{"formula": "HgZnF4", "sg": "Cmmm, orthorhombic", "xc": "LDA", "volume per atom [Å³ per atom]": 13}
{"formula": "GaAlNAs", "sg": "P3m1, trigonal", "case": "-2% biaxial strain in the (0001) plane", "xc": "PBEsol", "volume per atom [Å³ per atom]": 16}
{"formula": "ScAl3N4", "sg": "Pm-3m, cubic", "case": "+2% uniaxial strain along [110]", "xc": "PBEsol", "volume per atom [Å³ per atom]": 9}
{"formula": "Hf4TiC5", "sg": "R-3m, rhombohedral", "xc": "PBE", "volume per atom [Å³ per atom]": 12}
{"formula": "InBN2", "sg": "P-6m2", "xc": "rev-vdW-DF2", "volume per atom [Å³ per atom]": 12}
{"formula": "SnSiO4", "sg": "P2", "case": "+1.6% biaxial strain in the (010) plane", "xc": "rigid-ion Morse (force field)", "volume per atom [Å³ per atom]": 15}
{"formula": "Hf2SnSiO8", "sg": "I-4m2", "case": "+3% biaxial strain in the (100) plane", "xc": "r2SCAN", "volume per atom [Å³ per atom]": 12}
{"formula": "W3Mo3Co7", "sg": "R3m, rhombohedral", "xc": "EAM (force field)", "volume per atom [Å³ per atom]": 14}
{"formula": "Heusler LiAg2In", "sg": "Fm-3m, cubic", "xc": "rSCAN", "volume per atom [Å³ per atom]": 18, "observed": "volume 17.72 Å³/atom (diffraction)"}
{"formula": "MgSnGe2Sb4", "sg": "Cm, monoclinic", "xc": "r2SCAN", "volume per atom [Å³ per atom]": 27}
{"formula": "Mn2OSe", "sg": "I-4m2, tetragonal", "xc": "LDA", "remark": "not the ground state", "volume per atom [Å³ per atom]": 12}
{"formula": "sperrylite (PtAs2)", "xc": "r2SCAN", "volume per atom [Å³ per atom]": 18, "observed": "volume 17.70 Å³/atom (diffraction)"}
{"formula": "alpha-cristobalite SiO2", "xc": "CHGNet 0.3.0 (machine-learned potential)", "volume per atom [Å³ per atom]": 16, "observed": "volume 14.40 Å³/atom (338 K, diffraction)"}
{"formula": "Na2Bi2SO3", "sg": "Imm2, orthorhombic", "case": "at 2 GPa", "xc": "MACE-MPA-0 (machine-learned potential)", "volume per atom [Å³ per atom]": 19}
{"formula": "wurtzite CdSe", "xc": "LDA", "volume per atom [Å³ per atom]": 27, "observed": "volume 28.05 Å³/atom (diffraction)"}
{"formula": "Bi5Sb3Se12", "sg": "Pm, monoclinic", "xc": "GFN1-xTB (tight binding)", "remark": "doubtful: it relaxed to a cell whose proportions differ from the given one's by over 8%", "volume per atom [Å³ per atom]": 24}
{"formula": "wurtzite ZnO", "sg": "P6_3mc, hexagonal", "case": "-0.5% uniaxial strain along [0001]", "xc": "PET-OMat-S (machine-learned potential)", "volume per atom [Å³ per atom]": 12, "observed": "unstrained ZnO (P63mc): volume 11.90 Å³/atom (293 K, diffraction)"}
{"formula": "SiCO4", "sg": "C222_1, orthorhombic", "case": "-2.4% uniaxial strain along [001]", "xc": "MACE-MPA-0 (machine-learned potential)", "volume per atom [Å³ per atom]": 10}
{"formula": "cubic GaAs", "case": "-2% biaxial strain in the (001) plane", "xc": "bond-order (force field)", "volume per atom [Å³ per atom]": 22, "observed": "unstrained GaAs (F-43m): volume 22.59 Å³/atom (diffraction)"}
{"formula": "Ta2NbN3", "sg": "P-6, hexagonal", "case": "-1.5% biaxial strain in the (10-10) plane", "xc": "SevenNet-l3i5 (machine-learned potential)", "volume per atom [Å³ per atom]": 12}
{"formula": "spinel CoCr2O4", "xc": "rigid-ion Morse (force field)", "volume per atom [Å³ per atom]": 11, "observed": "volume 10.34 Å³/atom (diffraction)"}
{"formula": "LaPb2TaO6", "sg": "Fm-3m, cubic", "xc": "SevenNet-0 (machine-learned potential)", "volume per atom [Å³ per atom]": 16}
{"formula": "InAlN2", "sg": "P3m1", "case": "+0.5% biaxial strain in the (0001) plane", "xc": "PBEsol", "volume per atom [Å³ per atom]": 13}
{"formula": "CsCl-type ZnTi", "xc": "PET-MAD-S 1.6 (machine-learned potential)", "volume per atom [Å³ per atom]": 15}